Simulation summary

With TPSS, we obtain for trigonal Cd2HgS2Se [No. 156] a cell volume per atom of 27.6 Å³ per atom.
With vdW-DF2, we obtain for tetragonal PbSnSeTe [No. 123] (-2% isotropic strain within the (001) plane) a cell volume per atom of 34.6 Å³ per atom.
With PBE, we obtain for rhombohedral Ti7NbC4 [No. 160] (+2.4% isotropic strain within the (10-10) plane) a cell volume per atom of 13.9 Å³ per atom.
Calculations on cubic BST50 [No. 225] (-0.75% isotropic strain within the (001) plane) with rigid-ion Morse (force field) yield a cell volume per atom of 12.4 Å³ per atom.
Calculations on trigonal InAlSb2 [No. 156] with r2SCAN+D3(BJ) yield a cell volume per atom of 31.8 Å³ per atom.
With PBE, we obtain for rock salt tin selenide [No. 225] a cell volume per atom of 27.7 Å³ per atom. Measurements on SnSe (Fm-3m) find a volume of 27.27 Å³/atom (diffraction).
Calculations on trigonal PdNi6Cu2Sn3 [No. 164] with PBEsol yield a cell volume per atom of 13.1 Å³ per atom.
Calculations on tetragonal Hf2SnSiO8 [No. 119] (-2% isotropic strain within the (100) plane) with SevenNet-l3i5 (machine-learned potential) yield a cell volume per atom of 11.9 Å³ per atom.
Calculations on rhombohedral BiSbSe2Te [No. 160] (-1.2% isotropic strain within the (0001) plane) with PET-OMAD-S+D3(BJ) (machine-learned potential) yield a cell volume per atom of 26.9 Å³ per atom.
Calculations on monoclinic CdNiV3O10 [No. 12] with PBE+U yield a cell volume per atom of 13.2 Å³ per atom.
With Stillinger-Weber (force field), we obtain for tetragonal Hg2SeTe [No. 115] (-1.5% uniaxial strain parallel to [001]) a cell volume per atom of 30.7 Å³ per atom.
Calculations on rhombohedral V5CN4 [No. 166] (-1% isotropic strain within the (11-20) plane) with r2SCAN yield a cell volume per atom of 8.6 Å³ per atom.